Simulation summary

When AlCrO2Cl2 (Pmm2, orthorhombic) (-1.5% uniaxial deformation along [010]) is calculated with LDA+U, the volume is 14.5 Å³/atom.
When hcp Lu is calculated with DFT (PBEsol), the volume is 27.3 Å³/atom. Experimentally, Lu (P63/mmc) has a volume of 29.69 Å³/atom (diffraction).
We ran optB86b-vdW on Cd2SbTaAs4 (Pmm2, orthorhombic) and found that its volume is 28.5 Å³/atom.
We ran rigid-ion Morse (force field) on ordered Sn0.25Si0.75O2 (P3, trigonal) (+1.5% (0001) biaxial strain) and found that its volume is 18.9 Å³/atom.
We ran MACE-MPA-0 (machine-learned potential) on chalcopyrite CdGeAs2 (I-42d, tetragonal) and found that its volume is 26.3 Å³/atom.
We ran DFT (PBEsol) on AlInO3 (P63/mmc, hexagonal) and found that its volume is 10.9 Å³/atom.
We ran r2SCAN meta-GGA on w-BN (P63mc) and found that its volume is 5.9 Å³/atom. Experiment gives BN (F-43m) a volume of 5.91 Å³/atom (diffraction).
We ran DFT (PBE) on Ni (-1.5% (001) biaxial strain) and found that its volume is 10.7 Å³/atom. Experiment gives unstrained Ni (Fm-3m) a volume of 10.94 Å³/atom (293 K, diffraction).